Computed values

Within DFT-LDA, (Al + Ta)-doped rutile TiO2 (8-f.u. cell, Ti sites substituted with 1 Al and 1 Ta) (most energetically favorable configuration examined, (001) film with -2% biaxial misfit strain, symmetry Cm, ideal rutile parent-cell axes a ≤ b) (remark: not checked against measurements) is found to have a lattice parameter a of 4.460 Å, a unit-cell dimension b of 4.460 Å, a c-axis length of 2.970 Å, a formula unit volume V_fu of 29.53 Å³ and a maximum absolute deviation of the lattice angles α, β, γ from 90° of 0.3 °.
rock salt AlN with Mg on 16.7% of the cation sites and Hf on 16.7% of the cation sites (stress-free, one quasi-random Al32Mg8Hf8N48 cell) was studied in r2SCAN meta-GGA (remark: not checked against measurements), where its lattice parameter a equals 4.201 Å.
ScCuGe (space group No. 189) was studied in r2SCAN meta-GGA, where its lattice parameter a equals 6.498 Å and its c-axis length equals 3.961 Å. Experiment gives ScCuGe (P-62m) a = 6.518 Å (Guinier powder X-ray diffraction).
Within r2SCAN+rVV10, a rutile TiO2 supercell (8 formula units) with 1 Gd substituting for Ti and 1 F for O (lowest-energy configuration in the search, zero-stress geometry, symmetry P1, a ≤ b along the parent rutile axes) (remark: not checked against measurements) is found to have a lattice parameter a of 4.712 Å, a unit-cell dimension b of 4.712 Å, a c-axis length of 3.027 Å, a formula unit volume V_fu of 33.55 Å³ and a maximum absolute deviation of the lattice angles α, β, γ from 90° of 3.5 °.
Within DFT (PBEsol), perovskite SrTiO3 with 2 Sc for Ti and 1 O vacancy in 8 formula units (lowest arrangement found, stress-free, space group P1, pseudocubic axes a ≤ b ≤ c) (remark: not checked against measurements) is found to have a lattice parameter a of 3.920 Å, a unit-cell dimension b of 3.934 Å, a c-axis length of 3.954 Å, a formula unit volume V_fu of 60.98 Å³, an average bond angle at anions shared by neighboring octahedra of 167.0 ° and a maximum absolute deviation of the lattice angles α, β, γ from 90° of 0.1 °.
Within DFT (PBEsol), hcp calcium (space group No. 194) is found to have a lattice parameter a of 3.8493 Å and a c-axis length of 6.357 Å. Measurements on it find a = 3.98, c = 6.52 Å (hcp, above 450 C).
rutile TiO2 with 2 Ga for Ti and 2 interstitial H in 8 formula units (lowest arrangement found, stress-free, space group P1, the ideal rutile cell's axes a ≤ b) was studied in r2SCAN+rVV10 (remark: not checked against measurements), where its lattice parameter a equals 4.513 Å, its unit-cell dimension b equals 4.714 Å, its c-axis length equals 2.951 Å, its formula unit volume V_fu equals 31.38 Å³ and its maximum absolute deviation of the lattice angles α, β, γ from 90° equals 1.7 °.
wurtzite Al0.67Sc0.33N with Y on 16.7% of the cation sites (stress-free, one quasi-random Al24Sc16Y8N48 cell) was studied in r2SCAN meta-GGA (remark: not checked against measurements), where its lattice parameter a equals 3.404 Å and its unit-cell parameter c equals 5.038 Å.